Simulation summary

Calculations on vacancy-ordered double perovskite Br6Cs2Te (space group Fm-3m, cubic) with HSE06@PBE yield a computed bandgap of 2.69 eV. When it is measured, the optical gap is 1.9 eV (powder, absorption edge).